{"compound": "rock-salt PbTe", "space_group": "Fm-3m", "expt.": "band gap 0.31 eV (direct)", "method": "GW (G0W0@PBE)", "calculated band gap [eV]": 1.1}
{"compound": "InBSb2", "space_group": "P3m1, No. 156", "method": "DFT-PBEsol", "density [g/cm³]": 6.054, "mean distance to the nearest neighbour [Å]": 2.429, "lattice constant a [Å]": 4.047, "lattice constant c [Å]": 7.139, "mean distance from the B site to its 4 nearest neighbours [Å]": 2.392}
{"compound": "marcasite iron(II) disulfide", "system": "ε_[001] = -1.6%, uniaxial", "method": "DFT (LDA)", "calculated band gap [eV]": 0.8}
{"compound": "hcp magnesium metal", "space_group": "P6_3/mmc, No. 194", "expt.": "C33 61.7 GPa (hexagonal, single crystal, 293 K, ultrasonic), C44 16.8 GPa (hcp, single crystal, 298 K), Poisson's ratio 0.29 (polycrystal, 295 K), longitudinal speed of sound 5760 m/s, or 5.76 km/s, transverse speed of sound 3.05 km/s (polycrystal, 295 K), Debye temperature 406 K", "method": "DFT-PBE", "elastic constant C33 [GPa]": 66.08, "elastic constant C44 [GPa]": 18.16, "Poisson's ratio (Hill average)": 0.278, "longitudinal speed of sound in a polycrystal [km/s]": 5.934, "transverse speed of sound in a polycrystal [km/s]": 3.291, "elastic Debye temperature [K]": 384.5}
{"compound": "HfTi2Nb2N5", "space_group": "R-3m, No. 166", "method": "PET-MAD-S 1.6 (machine-learned potential)", "formation energy [eV/atom]": -1.6}
{"compound": "Pt3TeSe5", "space_group": "Cm", "method": "PBE+D3(BJ)", "shortest distance from Te to its first shell of neighbours [Å]": 2.637, "longest distance from Te to its first shell of neighbours [Å]": 2.650}
{"compound": "anti-K2NiF4-type Ca4Sb2O", "system": "under biaxial strain of -2% in the (001) plane", "method": "DFT-PBEsol", "energy relative to the unstrained cell [meV/atom]": 8.259, "mean in-plane stress, positive in tension [GPa]": -2.687}
{"compound": "RbKFeO2", "space_group": "P2_12_12_1, No. 19", "method": "DFT (r2SCAN)", "largest spin moment on one atom [μB]": 3.510}
{"compound": "indium monotelluride", "space_group": "C2/m, No. 12", "system": "under biaxial strain of +0.75% in the (001) plane", "expt.": "unstrained InTe (I4/mcm): band gap 0.22 eV (polycrystal, optical absorption)", "method": "HSE06@PBE", "remark": "doubtful: the step to a band edge, which was taken from another method's bands, may not hold here", "calculated smallest direct gap [eV]": 0.600}
{"compound": "ordered Hg0.5Zn0.5S", "space_group": "Cm, No. 8", "system": "under biaxial strain of +1.5% in the (010) plane", "method": "DFT (r2SCAN)", "volume [Å³/atom]": 23}
{"compound": "ordered CrSe0.5Te0.5", "space_group": "Amm2, No. 38", "method": "DFT-PBEsol", "formation energy [eV/atom]": -0.1}
{"compound": "Sr2TiVTe6", "space_group": "P-3m1, No. 164", "method": "DFT (r2SCAN)", "remark": "doubtful: it includes the strain energy of another functional's geometry", "formation energy [eV/atom]": -1.0}